First-principles data

| compound | space group | system | observed | functional | volume [Å^3/atom] |
|---|---|---|---|---|---|
| Ni3Sb2S2 | No. 12 | - | - | r2SCAN meta-GGA | 17 |
| Sn3Ge5O12 | No. 146 | - | - | r2SCAN meta-GGA | 15 |
| double perovskite K2LiInF6 | - | - | - | r2SCAN meta-GGA | 14 |
| P4OS3 | No. 160 | - | - | r2SCAN+D4 | 22 |
| FeTeCl7 | No. 160 | - | FeTeCl7 (P1): volume 29.35 Å³/atom (diffraction) | DFT (PBE) | 38 |
| NiAs-type cobalt arsenide | - | - | CoAs (Cmcm): volume 13.43 Å³/atom (diffraction) | r2SCAN meta-GGA | 13 |
| MgThN2 | R-3m | - | - | r2SCAN meta-GGA | 15 |
| trirutile-type lithium hexafluorogermanate | - | - | Li2GeF6 (P321): volume 10.48 Å³/atom (diffraction) | r2SCAN meta-GGA | 10 |
| ThNiSi | No. 194 | ISPIN = 1 | - | r2SCAN meta-GGA | 19 |
| Ca2Pd6Zn11 | R-3m | - | - | r2SCAN meta-GGA | 16 |
| Suzuki-type Na6MnCl8 | - | - | volume 23.59 Å³/atom (diffraction) | r2SCAN+U | 23 |
| zincblende chromium mononitride | - | - | CrN (Fm-3m): volume 8.92 Å³/atom (diffraction) | r2SCAN meta-GGA | 11 |
| KLiS2O7 | No. 3 | - | - | HSE06 hybrid DFT | 17 |
| MnReCl6 | No. 149 | - | - | r2SCAN+U | 26 |
| MnNb3O6 | No. 71 | - | volume 11.77 Å³/atom (298 K, diffraction) | DFT (PBE) | 12 |
| LiFe2Br6 | Pnnm | - | - | r2SCAN+U+rVV10 | 24 |
| LiAuCl2 | No. 72 | - | - | r2SCAN+rVV10 | 22 |
| SrLaZn2 | No. 225 | - | - | r2SCAN meta-GGA | 28 |
| LaBiSe3 | No. 160 | - | - | DFT (PBE) | 34 |
| Pd3Cl8 | No. 12 | - | - | r2SCAN+rVV10 | 24 |
| RbPbCl3 (rubidium lead trichloride) | No. 63 | - | - | r2SCAN+rVV10 | 31 |
| ZrB4 | P4/mbm | - | - | r2SCAN meta-GGA | 9 |
| Y5CAs3 | No. 193 | - | - | r2SCAN meta-GGA | 22 |
| NbNi3B4 | No. 176 | - | - | DFT (PBE) | 9 |
| Cs2NaBiO4 | No. 11 | - | - | DFT (PBE) | 23 |
| Cr2O5 (dichromium pentoxide) | No. 15 | - | - | r2SCAN meta-GGA | 10 |
| Gd3(OH)3S3·H2O | No. 8 | - | - | r2SCAN+rVV10 | 14 |
| Li2AgAs | No. 63 | - | - | r2SCAN+rVV10 | 18 |
| Li2RuO4 | Pc | - | - | r2SCAN meta-GGA | 13 |
| FeGaO3 | P63/mmc | - | - | r2SCAN+U | 11 |
| BeWN2 | R3m | - | - | DFT (PBE) | 9 |
| KNdGeS4 | No. 4 | - | - | HSEsol | 26 |